Simulation summary

## CsCl-type cesium iodide
HSEsol results
cell length a: 4.537 Å
measured: a = 4.57 Å (298 K)